First-principles data

| Compound | Space group | Case | Method | Remark | Result | experiment |
|---|---|---|---|---|---|---|
| InSnSb | P3m1 | +1.5% uniaxial strain along [0001] | DFT (r2SCAN) | - | atomic volume 29.7 Å3/atom | - |
| silver tetrathiotungstate (Ag₂WS₄) | I4̄2m | - | hybrid DFT (HSE06) | - | calculated bandgap 2.13 eV | - |
| CsLiMgS₂ | C2/m | - | hybrid DFT (HSE06) | - | calculated direct gap E_g,dir 4.234 eV | - |
| Cl₆CsV | C2/m | - | hybrid DFT (HSE06) | - | atomic volume 33.4 Å3/atom | - |
| Cu₃Sn | P6₃/mmc | +2.25% shear deformation between [11̄00] and [112̄0] | DFT (r2SCAN) | - | lowest Γ-point phonon frequency excluding acoustic modes (imaginary reported as negative) 85.48 cm^-1 | - |
| CoPt₃ | Pm3̄m | - | DFT (r2SCAN) | - | cell length a 3.870 angstrom; theoretical density 18.45 g/cm³; mean nearest-neighbour (NN) spacing 2.737 angstrom | a = 3.831 Å (Cu3Au (L1_2) type, ordered at 700 C) |
| CrSbF6 | R-3 | - | DFT (PBEsol) | - | E_form -2.42 eV/atom | - |
| CoCuIn₂ | Imm2 | - | DFT (PBEsol) | - | N(E) within ~0.2 eV of E_F 0.572 states/eV per atom; ⟨v_F⟩ 4.400 10⁵ m/s; spin polarisation in the vicinity of the Fermi level 6.88 %; Voigt–Reuss–Hill shear modulus 41.00 GPa; Hill-averaged Young's modulus 107.3 GPa; highest spin magnetic moment among all atomic sites 0.229 μB | - |
| CSbZr₂ | R3̄m | - | DFT (PBEsol) | - | atomic volume 17.7 Å3/atom | - |
| AsCaMgSbSr | Cmc2₁ | - | LAK | - | atomic volume 30.3 Å3/atom | - |
| LaMgPd2Zn | I-4m2 | - | PET-MAD-S 1.6 (machine-learned potential) | - | Voigt–Reuss–Hill shear modulus 18.74 GPa; Hill-averaged Young's modulus 52.23 GPa; c11 97.57 GPa; c12 67.91 GPa; c13 76.46 GPa; c33 101.4 GPa | - |
| NbSSe | P3m1 | - | PBEsol+DMFT | - | largest lasting magnetic moment of any d shell in the paramagnetic regime 0.271 μB; largest unscreened (instantaneous) d-shell local moment 1.709 μB; ratio of the quasiparticle effective mass to the band mass 1.187 | - |
| CoPd2In2 | P3m1 | - | optPBE-vdW | - | atomic volume 18.5 Å3/atom | - |
| NbRh | P4/mmm | - | DFT-LDA | - | N(E) within ~0.2 eV of E_F 0.791 states/eV per atom; ⟨v_F⟩ 6.337 10⁵ m/s | - |
| elemental nitrogen (N) | C2/c | at 6 GPa | HSE06+D3(BJ) | without LO-TO splitting | maximum zone-center phonon frequency (no LO-TO splitting) 2573 cm^-1 | N2 (Pa-3) at ambient pressure: highest zone-centre phonon = 2328 cm⁻¹ (Raman) |
| O₂Ti₃VZr₂ | Imm2 | - | DFT (r2SCAN) | without LO-TO splitting | maximum zone-center phonon frequency (no LO-TO splitting) 527 cm^-1 | - |
| HgPtTi | P4/nmm | - | hybrid DFT (HSE06) | - | calculated bandgap 0.00 eV | - |
| Al₃IrNiRu | P4mm | - | hybrid DFT (HSE06) | doubtful: it includes the strain energy of another functional's geometry | E_form -0.97 eV/atom | - |
| In₃La₂Zn | Cm | - | DFT (PBEsol) | - | bulk elastic modulus 60 GPa | - |
| ScSnTe | P4/nmm | at 1 GPa | hybrid DFT (HSE06) | - | calculated bandgap 0.00 eV | - |
| Cd₂Mg₂Se₅Zn | Imm2 | - | hybrid DFT (HSE06) | - | atomic volume 26.7 Å3/atom | - |
| CdMgO₂ | R3̄m | +2.4% isotropic strain within the (0001) plane | revM06 | - | calculated direct gap E_g,dir 5.348 eV | - |
| LiCo2GaS4 | I-42m | - | DFT (r2SCAN) | - | electron effective mass 1.64 m0 | - |
| NbO₅W | Amm2 | - | PET-MAD-S 1.6 (machine-learned potential) | - | Voigt–Reuss–Hill shear modulus 66.86 GPa; Hill-averaged Young's modulus 179.8 GPa; ν_H 0.345; v_L (polycrystal) 6.698 km/s; polycrystalline transverse sound velocity 3.261 km/s; Debye temperature derived from elastic moduli 458.6 K | - |
| YSc3InN5 | Imm2 | - | DD-r²SCANH+SOC | - | calculated direct gap E_g,dir 1.834 eV | - |
| CoCu₃ | R3̄m | in the unit cell of CoPt₃ | PET-OMat-S (machine-learned potential) | - | lowest Γ-point phonon frequency excluding acoustic modes (imaginary reported as negative) 53.83 cm^-1 | - |
| Ca₅SSe₄ | Immm | - | DFT (r2SCAN) | - | bulk elastic modulus 54 GPa | - |
| Ga2Al3PSb4 | R3m | +1.5% shear strain between [0001] and [11-20] | hybrid DFT (HSE06) | - | calculated direct gap E_g,dir 0.661 eV; energy relative to the unstrained structure 0.617 meV atom⁻¹; shear stress 0.483 GPa | - |
| CdLi₂Se₂SnTe₂ | Fmm2 | - | AM05 | doubtful: it includes the strain energy of another functional's geometry | alloy formation enthalpy from the I4̄2m parent compounds Li₂CdSnTe₄ and Li₂CdSnSe₄ 10.74 meV atom⁻¹ | - |
| Al₄InP₂Sb₃ | R3m | - | DFT (r2SCAN) | - | theoretical density 4.040 g/cm³; mean nearest-neighbour (NN) spacing 2.537 angstrom; cell length a 4.212 angstrom; length of lattice vector c 52.16 angstrom; avg. NN distance at the Sb site (4 neighbors) 2.655 angstrom | - |
| MgCdS2 | Pm | - | DFT (r2SCAN) | - | atomic volume 25.8 Å3/atom | - |
| Al₇Ba₂Ga | P4̄m2 | - | DFT-LDA | - | atomic volume 22.2 Å3/atom | - |